DFT results

MS2 gives VGe2 (No. 180) ((0001) plane strained biaxially by +2%) a mean atomic volume of 14.8 Å³/atom. Experimentally, C20H13Br2P (P-1) has a volume of 11.92 Å³/atom (170 K, diffraction). HSE06+D3 predicts that C20H13Br2P (No. 2) has a mean atomic volume of 11.9 Å³/atom. When MnTe (P63/mmc) is measured, the volume is 25.08 Å³/atom (diffraction). SevenNet-l3i5 (machine-learned potential) predicts that MnTe (No. 87) has a mean atomic volume of 27.6 Å³/atom. r2SCAN predicts that Ga2SSe2 (No. 9) has a mean atomic volume of 24.3 Å³/atom. PBEsol predicts that NaPbCoH6 (F-43m) has a mean atomic volume of 10.1 Å³/atom. AM05 gives Au8Mg3 (C2/m) a mean atomic volume of 17.1 Å³/atom. r2SCAN gives TaTiVMo5 (No. 107) a mean atomic volume of 15.5 Å³/atom. MACE-MPA-0 (machine-learned potential) predicts that Ni7Pt2 (No. 162) has a mean atomic volume of 12.2 Å³/atom.